At the LDA level, CCo2 (No. 58) shows a formation enthalpy of -0.01 eV per atom. In the lab, it shows a formation enthalpy of 16.7 kJ/mol (298 K).
At the PBE+D3(BJ) level, an atomically thin sheet of CeLaTe6 (No. 38) (1L) shows a formation enthalpy of -0.97 eV per atom.
At the SevenNet-0 (machine-learned potential) level, HfO4Zr (No. 88) shows a formation enthalpy of -3.44 eV per atom.
According to GGA-PBEsol, Al3PSb2 (No. 8) (remark: doubtful: it includes the strain energy of another functional's geometry) has a formation enthalpy of -0.23 eV per atom.
According to GGA-PBE, AlNiZr (No. 189) (remark: doubtful: it includes the strain energy of another functional's geometry) has a formation enthalpy of -0.64 eV per atom.
According to GGA-PBEsol, MoNTi (No. 109) has a formation enthalpy of -0.96 eV per atom.
At the PET-OMat-S (machine-learned potential) level, β-BFe (No. 62) shows a formation enthalpy of -0.37 eV per atom. When it is measured, the formation enthalpy is -0.369 eV/atom (powder, 298 K).
At the GGA-PBE level, Ge3SSeTe (No. 8) shows a formation enthalpy of -0.16 eV per atom.